Computed values

r²SCAN run on NbWB₂ (Amm2) finished: compression modulus = 315 GPa
r2SCAN+rVV10 run on SnN2F2 (Cm) finished: C44 = 3.4 GPa, C55 = 4.2 GPa, C66 = 5.1 GPa, C15 = -0.3 GPa, C25 = -0.2 GPa, C35 = -0.2 GPa
r2SCAN+rVV10 run on Cs2KPtO2 (Pnnm) finished: conduction-band density-of-states effective mass = 2.6 m_e, Nc at room temperature = 1e+20 per cm³, energy distance to the next-lowest conduction band with the same spin orientation = 0.00 eV, separation between Ec↑ and Ec↓ = 1.20 eV, hole eff. mass = 6.7 m_e, hole DOS mass mdh = 10 m_e
r²SCAN run on Na₃PO₃S (R3c) finished: energy above the ground-state hull = 0.0 meV/atom, E_coh = 4.33 eV per atom, calculated density = 2.51 g cm⁻³
r²SCAN run on Ba2MnNpS6 (C2/m) finished: avg. Bader charge (Ba) = 1.55 e, avg. Bader charge (Mn) = 1.34 e, avg. Bader charge (Np) = 1.97 e, avg. Bader charge (S) = -1.07 e
r2SCAN+rVV10 run on CsK₂BiCl₆ (C2/c) finished: volume per atom = 30.8 Å3/atom; vs expt.: volume = 31.78 Å³/atom (diffraction)
HSE06 run on nitrogen oxychloride (P2₁/c) finished: computed lowest direct bandgap = 2.78 eV, bandgap calculated with spin–orbit coupling (SOC) = 2.75 eV
r²SCAN run on V6RhAl (Pm-3) finished: plasma energy = 2.88 eV, root-mean-square Fermi velocity = 2.17 ×10⁵ m/s, ρλ = 14.5 ×10⁻¹⁶ Ω m²
r2SCAN+rVV10 run on LaPtSb (P63mc) finished: ε″ (interband, 3 eV) = 13, ε″ (interband, 5 eV) = 8.0
r²SCAN run on RaThN2 (P63/mmc) finished: avg. Bader charge (Ra) = 1.33 e, avg. Bader charge (Th) = 2.36 e, avg. Bader charge (N) = -1.85 e
r²SCAN run on Nb₂RuPdSn₂ (I4̄2d) finished: Nb–Ru nearest-neighbor distance = 2.64 Å, Pd–Sn nearest-neighbor distance = 2.68 Å
r²SCAN run on ScMg₈Pd₆ (R3̄) finished: ε″ (interband, 3 eV) = 8.4, ε″ (interband, 5 eV) = 3.0